V2WO8 (space group Cmm2, No. 35), -0.5% equibiaxial strain in (001) | r2SCAN | maximum first-shell bond length around vanadium: 1.992 Å | perpendicular strain ε⊥ along the (001) normal: 0.730 %
UNi2P2 (space group I4/mmm, No. 139), +1.5% uniaxial strain parallel to [110] | HSE06 | net spin moment: 0.48 μ_B/atom
Pd5AuSn3 (space group P63/mcm, No. 193) | PET-OMAD-S (machine-learned potential) | average volume per atom: 16.8 Å3/atom
PtNi4 (space group I4/mmm, No. 139), FM state | PBEsol | D(E) averaged from about 0.4 eV below to about 0.4 eV above EF: 1.569 states/eV per atom | spin polarization P close to the Fermi level: -53.98 % | largest local spin magnetic moment μ_spin: 0.658 μ_B
CdMnOS (space group P4/nmm) | r2SCAN (remark: not the ground state) | net spin moment: 1.15 μ_B/atom
karrooite (MgTi2O5) (space group Cmcm, No. 63) | GFN1-xTB (tight binding) (remark: doubtful) | me*: 2.26 m_e
V2Si (space group I4/mmm, No. 139) | PBEsol | frequency of the lowest Γ-point optical mode (negative values denote imaginary frequencies): 301.6 cm^-1
BaCa3Se4 (space group Cmmm, No. 65) | mBJ (remark: doubtful) | me*: 0.49 m_e
V3Mo3Sb2 (space group R32, No. 155) | AM05 (remark: doubtful: it includes the strain energy of another functional's geometry) | heat of formation: -0.14 eV per atom
Al7GaP2As6 (space group Pmm2, No. 25) | r2SCAN-L (remark: doubtful) | hole conductivity effective mass (directional harmonic mean): 0.299 m_e
Sb2Ga3As5 (space group Imm2, No. 44) | r2SCAN | heat of formation: -0.21 eV per atom
LiLa2RuO6 (space group P21/c, No. 14) | HSE06 | largest local spin magnetic moment μ_spin: 2.125 μ_B | 50th-percentile optical transition energy: 8.424 eV; vs measured: ordered moment = 2.2 μB (for Ru, give or take 0.2, by neutron diffraction)
ScPdLiAl (space group I-4m2, No. 119) | r2SCAN | bulk modulus: 97 GPa
C4H6N4O3S2 (space group P-1, No. 2), 2 GPa | HSE06+D3(BJ) (remark: doubtful: the cell isn't fully relaxed) | calculated minimum direct band gap: 4.420 eV | hole conductivity effective mass (directional harmonic mean): 5.610 m_e
Rb2MoOCl5 (space group I4mm), +2% biaxial strain in the (110) plane | PBEsol | net spin moment: 0.11 μ_B/atom
GeSi5 (space group P2/c, No. 13) | WC | calculated minimum direct band gap: 0.433 eV
PdV2S2Se4 (space group C2/m, No. 12) | rVV10 | D(E) averaged from about 0.2 eV below to about 0.2 eV above EF: 0.294 states/eV per atom
Ta4W3Ru (space group C2/m, No. 12) | BLYP (remark: doubtful: it includes the strain energy of another functional's geometry) | heat of formation: -0.19 eV per atom
Cs2IrCl2Br4 (space group I4/mmm) | r2SCAN | average volume per atom: 33.0 Å3/atom
Sc5SeO4 (space group R-3m, No. 166) | PBEsol | frequency of the lowest Γ-point optical mode (negative values denote imaginary frequencies): 107.8 cm^-1
Cu2C2N2TeSe (space group P3m1, No. 156) | r2SCAN | me*: 0.49 m_e
W4Se5S3 (space group Cm, No. 8), -0.75% uniaxial strain parallel to [010] | r2SCAN+D3(BJ) | unit-cell parameter a: 26.35 Å | length of lattice vector b: 3.225 Å | c lattice constant: 5.628 Å | ρ_calc: 8.697 g/cm3 | mean NN distance: 2.454 Å | shortest S–neighbor distance in the first coordination shell: 2.400 Å
CaOF (space group C2/m, No. 12) | PBEsol | average volume per atom: 12.9 Å3/atom
In4BP5 (space group I-4m2) | HSE06 | calculated band gap: 0.96 eV
C6H6N2O2Te (space group P-1, No. 2) | MACE-MPA-0+D3(BJ) (machine-learned potential) | frequency of the lowest Γ-point optical mode (negative values denote imaginary frequencies): 33.35 cm^-1
Pd3CuSn2Sb6 (space group R-3) | optB88-vdW | D(E) averaged from about 0.4 eV below to about 0.4 eV above EF: 0.486 states/eV per atom
C14 TaCo2, biaxially strained by +1% in the (0001) plane, cell otherwise fixed | PET-OMat-S (machine-learned potential) | strain energy: 3.883 meV atom⁻¹ | average of the two in-plane principal stresses (tension taken as positive): 4.791 GPa
Ru2Ni3Ag3 (space group Pmm2, No. 25) | PBEsol | D(E) averaged from about 0.2 eV below to about 0.2 eV above EF: 1.080 states/eV per atom | spin polarization P close to the Fermi level: -35.37 % | largest local spin magnetic moment μ_spin: 1.459 μ_B
WTiSn2Se8 (space group C2/m, No. 12), -1% equibiaxial strain in (001) | MACE-MPA-0 (machine-learned potential) | strain energy: 0.944 meV atom⁻¹ | average of the two in-plane principal stresses (tension taken as positive): -0.589 GPa
NbOBr2 (space group C2, No. 5) | DD-r2SCANH | calculated band gap: 2.35 eV
C8H26Al2N4 (space group P-1), at 4.5 GPa | r2SCAN+D3(BJ) | calculated band gap: 4.28 eV
Sb2SSeTe (space group C2/m, No. 12) | vdW-DF2 | average volume per atom: 32.3 Å3/atom